Task: estimate the HSE06 hybrid DFT result for SnSbSe2 (P21/m) (remark: doubtful: it includes the strain energy of another functional's geometry).
Answer: formation energy -0.21 eV per atom

Q: What does r2SCAN+rVV10 give for ordered PdSe0.5S1.5 (P21, no. 4)?
A: The formation energy is -0.39 eV per atom.

Q: What does DFT (PBEsol) give for strontium superoxide (C2/c, no. 15)?
A: The formation energy is -1.12 eV per atom.

Q: What does SCAN+rVV10 give for CuCd5 (P4/mmm, no. 123) (remark: doubtful: it includes the strain energy of another functional's geometry)?
A: The formation energy is 0.07 eV per atom.

Task: estimate the MACE-MPA-0 (machine-learned potential) result for GaBaP2O8 (C2/m, no. 12).
Answer: formation energy -2.45 eV per atom

Task: estimate the MACE-MPA-0 (machine-learned potential) result for Nb2CaSrO6 (I-42m, no. 121).
Answer: formation energy -2.89 eV per atom

Task: estimate the vdW-DF result for Ca2Si3O8 (C2/m) (remark: doubtful: it includes the strain energy of another functional's geometry).
Answer: formation energy -2.87 eV per atom

Task: estimate the rMS-RPBEl result for YMn2GeSi (I4mm) (remark: doubtful: it includes the strain energy of another functional's geometry).
Answer: formation energy -0.57 eV per atom

Task: estimate the r2SCAN meta-GGA result for InGa3Te4 (R3m) (remark: doubtful: it includes the strain energy of another functional's geometry).
Answer: formation energy -0.43 eV per atom

Q: What does MACE-MPA-0 (machine-learned potential) give for Ni4Ta3 (I4/mmm, no. 139)?
A: The formation energy is -0.26 eV per atom.

Task: estimate the rev-vdW-DF2 result for B2PN (Amm2, no. 38).
Answer: formation energy -0.29 eV per atom

Task: estimate the r2SCAN meta-GGA result for corundum-type Ta2Mg4O9 (P-3c1, no. 165) (P-3c1 chemical order, 67% hetero-pairs) (remark: doubtful: it includes the strain energy of another functional's geometry).
Answer: formation energy -3.08 eV per atom

Q: What does PET-MAD-S 1.6 (machine-learned potential) give for ZnSiN2 (R3m)?
A: The formation energy is -0.69 eV per atom.

Q: What does DFT (PBEsol) give for AgNb2 (Cmmm, no. 65)?
A: The formation energy is 0.21 eV per atom.

Q: What does DFT-LDA give for SnAg2Rb2Se4 (C222, no. 21) (remark: doubtful: it includes the strain energy of another functional's geometry)?
A: The formation energy is -0.54 eV per atom.

Q: What does DFT (PBEsol) give for AlZnHf2 (Pmmm, no. 47)?
A: The formation energy is -0.27 eV per atom.

Q: What does r2SCAN meta-GGA give for SnRb2ClBr5 (I4mm, no. 107)?
A: The formation energy is -1.55 eV per atom.

Task: estimate the DFT-LDA result for C34H24Se2 (C2/c, no. 15) (remark: doubtful: it includes the strain energy of another functional's geometry).
Answer: formation energy 0.06 eV per atom

Task: estimate the PET-OMAD-S (machine-learned potential) result for AgBSi4N4 (P-43m, no. 215).
Answer: formation energy 1.27 eV per atom

Task: estimate the PET-OMat-S (machine-learned potential) result for PdFe2Ti3 (P4/mmm, no. 123).
Answer: formation energy -0.45 eV per atom

Q: What does DFT-LDA give for L12 Ni3Ti (Pm-3m, no. 221)?
A: The formation energy is -0.52 eV per atom.
Experiment gives Ni3Ti (P63/mmc) a formation enthalpy of -175 kJ/mol, or -0.454 eV/atom (solution calorimetry in liquid Al).

Q: What does SevenNet-0 (machine-learned potential) give for CoAu2Nb (P4/mmm, no. 123) (remark: doubtful: it relaxed to a cell whose proportions differ from the given one's by over 8%)?
A: The formation energy is 0.03 eV per atom.

Q: What does SOGGA give for Na4ZnAs2 (R-3m)?
A: The formation energy is -0.32 eV per atom.

Q: What does HSE06 hybrid DFT give for BiPd6Ca (Cmmm, no. 65) (Cmmm-ordered) (remark: doubtful: it includes the strain energy of another functional's geometry)?
A: The formation energy is -0.57 eV per atom.